DFT results

monoclinic CsI4K2Rb [P2/m, No. 10]; PBEsol; mean atomic volume 47.4 Å^3/atom
hexagonal Ag3Nb4 [P6/mmm, No. 191]; MS-PBEl; density of electronic states g(E) within roughly 0.2 eV on either side of the Fermi level 0.948 states/eV per atom
orthorhombic O6PbPdPt2 [Cmmm, No. 65]; MACE-MPA-0 (machine-learned potential); bulk modulus B0 155 GPa
2H-tungsten disulfide, +2.25% strain along [11-20], no Poisson relaxation; HSE06+D3(BJ); theoretical minimum direct band gap 2.078 eV; vs experiment: unstrained WS2 (P63/mmc): smallest direct gap 1.97 eV (spectroscopic ellipsometry)
monoclinic Ca2HN2 [C2/c, No. 15]; PBEsol; lowest zone-center optical phonon frequency (negative if imaginary) 160.9 cm⁻¹
monoclinic InN6Sc2Y3 [C2/m, No. 12], +1.2% uniaxial strain parallel to [010]; HSE06; theoretical minimum direct band gap 1.710 eV
cubic CoIn2Pd [Fm-3m, No. 225]; PBEsol+DMFT; largest local d moment surviving at long times in the paramagnet 0.780 μB; largest instantaneous d-shell magnetic moment 1.495 μB; quasiparticle mass enhancement 1/Z 2.228
trigonal HfPt3S6Se2 [P3m1, No. 156]; optPBE-vdW; electron band mass 0.65 m₀
bct silicon [I4/mmm, No. 139]; HSE06; theoretical minimum direct band gap 0.984 eV; vs experiment: Si (phase not stated): smallest direct gap 3.4 eV (4.2 K, at Γ point)
trigonal LaO6TaTi [P-31c, No. 163]; PBEsol; formation enthalpy -3.24 eV/atom
cubic zinc telluride, +0.8% uniaxial strain parallel to [111]; HSE06; theoretical minimum direct band gap 2.199 eV; vs experiment: unstrained ZnTe (F-43m): band gap 2.28 eV (298 K)
hexagonal HfPt4Si2Y [P-6m2, No. 187], in the unit cell of YHfPt4Ga2; PBEsol; phonon-limited basal-plane resistivity at 300 K 9.491 uOhm cm; phonon contribution to the c-axis resistivity at 300 K 123.4 uOhm cm; λe-ph 0.179; electron mean free path λ (300 K) 20.25 nm
orthorhombic InMg2Zn [Cmmm, No. 65]; PET-OMat-S (machine-learned potential); Hill-averaged shear modulus GH 16.47 GPa; VRH Young's modulus 43.56 GPa; Voigt-Reuss-Hill Poisson ratio ν_VRH 0.323; longitudinal sound velocity vl (polycrystalline) 3.727 km s⁻¹; polycrystalline transverse sound velocity 1.907 km s⁻¹; Debye temperature ΘD from the average sound velocity 230.6 K
cubic NbO12Rb4Ta3 [Im-3m, No. 229]; vdW-DF2 (remark: doubtful); directionally averaged hole effective mass (harmonic mean) 1.597 m₀
rhombohedral CsIrTe2 [R-3m, No. 166], +2.25% strain along [0001], no Poisson relaxation; PBEsol; lowest zone-center optical phonon frequency (negative if imaginary) 47.22 cm⁻¹
orthorhombic CN3V4 [Pmm2, No. 25]; r2SCAN; mean atomic volume 8.6 Å^3/atom
monoclinic Ag3AuIn2La2Mg2 [C2, No. 5]; r2SCAN; lowest zone-center optical phonon frequency (negative if imaginary) 37.79 cm⁻¹
tetragonal Al2SiZr [I4/mmm, No. 139]; HISS+SOC; lowest zone-center optical phonon frequency (negative if imaginary) 129.8 cm⁻¹
Sn5Ge2Si3 [Imm2]; HISS (remark: doubtful); theoretical minimum direct band gap 0.231 eV
trigonal AuCaCuLa [P3m1, No. 156]; optPBE-vdW; mean atomic volume 27.2 Å^3/atom
cubic F6InNaRb2 [Fm-3m, No. 225]; r2SCAN+D3(BJ); mean atomic volume 15.8 Å^3/atom
monoclinic CrGe4V3Zr4 [C2/m, No. 12], at 15 GPa; r2SCAN+rVV10; mean atomic volume 15.3 Å^3/atom
SnPbGe3Si3 [Pm], +0.8% biaxial strain in the (001) plane; PBEsol0; mean atomic volume 24.5 Å^3/atom
rhombohedral Cd6HgSe3Te4 [R3m, No. 160]; HSE06; formation enthalpy -0.60 eV/atom
rhombohedral CsScSeTe [R3m, No. 160]; r2SCAN+D3(BJ)-ATM+SOC; formation enthalpy -1.66 eV/atom
trigonal AlAs2In2Sb [P3m1, No. 156]; PET-MAD-S 1.6 (machine-learned potential); formation enthalpy -0.35 eV/atom
cubic AgBiCl6Tl2 [Fm-3m, No. 225]; PBEsol; formation enthalpy -0.86 eV/atom
tetragonal NbTiZn6Zr4 [I4/mmm, No. 139]; HSE06; density of electronic states g(E) within roughly 0.4 eV on either side of the Fermi level 0.435 states/eV per atom; Hill-averaged shear modulus GH 45.28 GPa; VRH Young's modulus 120.3 GPa; ω_max(Γ) of the simulation cell 246.6 cm⁻¹; Voigt-Reuss-Hill Poisson ratio ν_VRH 0.329; longitudinal sound velocity vl (polycrystalline) 5.013 km s⁻¹
tetragonal Mg2PbSe4 [I-42m, No. 121]; MS-PBEl; directionally averaged hole effective mass (harmonic mean) 0.562 m₀
orthorhombic AlCuW [Fmmm, No. 69]; optPBE-vdW; density of electronic states g(E) within roughly 0.2 eV on either side of the Fermi level 0.461 states/eV per atom
monoclinic KSTl [P2_1/m, No. 11]; revPBE0; bulk modulus B0 14 GPa
trigonal SSeZr [P3m1, No. 156], +3% biaxial (0001) strain at constant perpendicular cell length; HSE12s; theoretical E_gap 1.58 eV; vs experiment: unstrained SSeZr (alloy, P-3m1): band gap 1.32 eV (optical absorption)